| Compound | Symmetry | Theory | Volume [Å³ per atom] | lab value |
|---|---|---|---|---|
| InB₃N₄ | #25 | DFT (LDA) | 10.7 | - |
| LaBiAl2O6 | R32 | SevenNet-l3i5 (machine-learned potential) | 11.1 | - |
| LiYZn₆P₅ | #107 | DFT-PBE | 18.8 | - |
| Rh | - | CHGNet 0.3.0 (machine-learned potential) | 14.2 | volume 13.75 Å³/atom (diffraction) |